1. Lu₅Si₅O₁₇ in P1: r2SCAN volume 13 Å³/atom
2. Mg₃Ni₅Pt in P6₃22: r2SCAN volume 13 Å³/atom
3. CaOsSi₂ in Cmcm: r2SCAN volume 19 Å³/atom
4. CsSr₂Ir₂Si₇ in Cmcm: r2SCAN volume 21 Å³/atom
5. Ba2NiPt2 in P-3m1: r2SCAN volume 32 Å³/atom
6. stannite CuZn2InS4 in I-42m: HSE06 volume 21 Å³/atom
7. Al₇IrW₁₂O₄₈ in P1: r2SCAN volume 16 Å³/atom
8. In3Zr6N4 in P63/mmc: r2SCAN volume 16 Å³/atom
9. KOsF₆ in R3̄: r2SCAN+rVV10 volume 14 Å³/atom [observed: volume = 15.14 Å³/atom (diffraction)]
10. LaAl₃ in P6₃/mmc: r2SCAN volume 21 Å³/atom
11. CoNi₂ in R3̄m: r2SCAN volume 11 Å³/atom
12. Cs₂La₄O₄Te₃ in I4/mmm: r2SCAN volume 27 Å³/atom
13. Ag₂WTe₄ in I4̄2m: r2SCAN+rVV10 volume 31 Å³/atom
14. orthorhombic PdSe₂: r2SCAN+rVV10 volume 22 Å³/atom [observed: volume = 21.20 Å³/atom (diffraction)]
15. WPt7 in Fm-3m: r2SCAN volume 15 Å³/atom
16. SiS₂ in Pn3̄m: HSE06 volume 47 Å³/atom [observed: SiS2 (I-42d): volume = 21.34 Å³/atom (diffraction)]